{"compound": "PdZrSi3", "space_group": "P2/m, #10", "method": "PET-OMat-S (machine-learned potential)", "compression modulus [GPa]": 133}
{"compound": "VMn3Ag3S8", "space_group": "R-3m, #166", "system": "(0001) biaxial strain, ε_∥ = +1.5%, ε_⊥ = 0", "method": "GGA-PBEsol", "net magnetic moment μ [μB per atom]": 0.82}
{"compound": "HfTiFe3P2", "space_group": "R3m", "method": "MACE-MPA-0 (machine-learned potential)", "softest optical mode frequency at q = 0 (negative if unstable) [cm^-1]": 96.84}
{"compound": "SnIn2BaO6", "space_group": "R-3, #148", "method": "r²SCAN+rVV10", "electron effective mass [m_0]": 0.34}
{"compound": "NbPt5Zn2", "space_group": "I4/mmm", "system": "-2% biaxial strain in the (001) plane", "method": "r²SCAN", "ε_⊥ (normal to the (001) plane) [%]": 2.615}
{"compound": "TaMo3", "space_group": "Immm", "system": "-1% uniaxial strain along [001]", "method": "EAM (force field)", "volume per atom [Å³/atom]": 16.1}
{"compound": "Cu5NiPt4", "space_group": "P4/mmm, #123", "system": "(001) in-plane biaxial strain of +1%", "method": "LAK", "net magnetic moment μ [μB per atom]": 0.10}
{"compound": "Ga4NP2As", "space_group": "Cm", "system": "+1.5% uniaxial strain along [001]", "method": "SOGGA", "E_strain [meV per atom]": 1.735, "applied uniaxial stress (σ > 0 for tension) [GPa]": 2.077}
{"compound": "Cd2Sr3P4", "space_group": "C2/m, #12", "method": "GGA-PBEsol", "mean bond length between the Cd site and its 4 nearest neighbours [Å]": 2.645}
{"compound": "In4Al3Sb2As5", "space_group": "R3m", "method": "GGA-PBEsol", "volume per atom [Å³/atom]": 27.7}
{"compound": "IrSeBr", "space_group": "Pmmn", "method": "HSE06+D3(BJ)", "remark": "doubtful: it includes the strain energy of another functional's geometry", "ΔE_f [eV/atom]": -0.47}
{"compound": "SnGa4Se8", "space_group": "R3m, #160", "method": "HSE", "calculated band gap E_g [eV]": 0.44}
{"compound": "AlCo3WMo2Ge2", "space_group": "Pm, #6", "method": "GGA-PBEsol", "DOS near E_F (about ±0.2 eV) [states/eV per atom]": 1.110}
{"compound": "Al2In", "space_group": "P-3m1, #164", "system": "(0001) in-plane biaxial strain of -3%", "method": "GGA-PBEsol", "DOS near E_F (about ±0.2 eV) [states/eV per atom]": 0.403, "average v_F [10⁵ m/s]": 13.07, "E_strain [meV per atom]": 16.84, "mean biaxial stress (tension positive) [GPa]": -4.011}
{"compound": "cubic antiperovskite Ca3GeO", "space_group": "Pm-3m, #221", "system": "(001) in-plane biaxial strain of +2%", "method": "r²SCAN", "volume per atom [Å³/atom]": 21.7, "expt.": "unstrained Ca3GeO (Pm-3m): volume = 21.14 Å³/atom (diffraction)"}
{"compound": "Al6RhCo", "space_group": "R3m, #160", "method": "r²SCAN", "DOS near E_F (about ±0.2 eV) [states/eV per atom]": 0.435, "spin polarization near the Fermi level [%]": -13.17, "largest local spin magnetic moment μ_spin [Bohr magnetons]": 1.553}
{"compound": "MnK2Cl4Br2", "space_group": "I4/mmm, #139", "system": "uniaxially strained by -1.2% along [001]", "method": "LDA", "remark": "doubtful", "hole conductivity effective mass (directional harmonic mean) [m_0]": 1.139}
{"compound": "Ta2SnS6", "space_group": "P1", "system": "P1 order", "method": "rev-vdW-DF2", "remark": "doubtful: it includes the strain energy of another functional's geometry", "ΔE_f [eV/atom]": -0.93}
{"compound": "hafnium oxide (HfO2)", "space_group": "P3121, #152", "method": "AM05+U", "volume per atom [Å³/atom]": 24.4, "expt.": "HfO2 (P21/c): volume = 11.53 Å³/atom (diffraction)"}
{"compound": "CoYC", "space_group": "P42/mmc, #131", "method": "HSE12s", "calculated band gap E_g [eV]": 0.00, "expt.": "band gap = 0 eV (a metal, no gap)"}
{"compound": "Rh2NiGe3", "space_group": "P-3m1, #164", "method": "PET-OMat-S (machine-learned potential)", "ΔE_f [eV/atom]": -0.21}
{"compound": "HfTaTeSSe2", "space_group": "C2/m", "system": "-1.6% biaxial strain in the (010) plane", "method": "rev-vdW-DF2", "DOS near E_F (about ±0.4 eV) [states/eV per atom]": 0.406, "E_strain [meV per atom]": 3.480, "mean biaxial stress (tension positive) [GPa]": -1.431}
{"compound": "Co4STe3", "space_group": "P4mm", "method": "SevenNet-l3i5 (machine-learned potential)", "remark": "doubtful: it includes the strain energy of another functional's geometry", "ΔE_f [eV/atom]": -0.24}
{"compound": "NbP2", "space_group": "C2/m", "system": "+3% biaxial strain in the (001) plane, other dimensions held", "method": "HSE03", "E_strain [meV per atom]": 34.94, "mean biaxial stress (tension positive) [GPa]": 10.52}
{"compound": "ordered LiSrAs0.75P0.25", "space_group": "Pm, #6", "method": "GGA-PBEsol", "volume per atom [Å³/atom]": 22.2}
{"compound": "ordered Zn0.5Hg0.5S", "space_group": "P21/m, #11", "system": "at the lattice parameters of CdHgS2", "method": "HLE16", "hole conductivity effective mass (directional harmonic mean) [m_0]": 0.734}
{"compound": "FeBSi", "space_group": "C2/m, #12", "method": "GGA-PBEsol", "net magnetic moment μ [μB per atom]": 0.18}
{"compound": "AlVZnO4", "space_group": "Imma, #74", "system": "in the ferromagnetic phase", "method": "r²SCAN", "volume per atom [Å³/atom]": 10.1}
{"compound": "MoCdN2", "space_group": "P63mc, #186", "method": "HSE", "calculated band gap E_g [eV]": 0.00}
{"compound": "AgPt5", "space_group": "P4/mmm, #123", "system": "(100) in-plane biaxial strain of -0.8%", "method": "LDA", "DOS near E_F (about ±0.2 eV) [states/eV per atom]": 1.370, "E_strain [meV per atom]": 2.043, "mean biaxial stress (tension positive) [GPa]": -2.843}
{"compound": "In3Al2P3Sb2", "space_group": "Imm2", "system": "-1% uniaxial strain along [100]", "method": "GW (G₀W₀@HSE06)", "calculated band gap E_g [eV]": 1.33}
{"compound": "Ca2SbI", "space_group": "P3m1, #156", "system": "at the lattice parameters of Ca2BiI", "method": "GGA-PBEsol", "remark": "without LO-TO splitting", "highest phonon wavenumber at q = 0 (without LO–TO splitting) [cm^-1]": 205}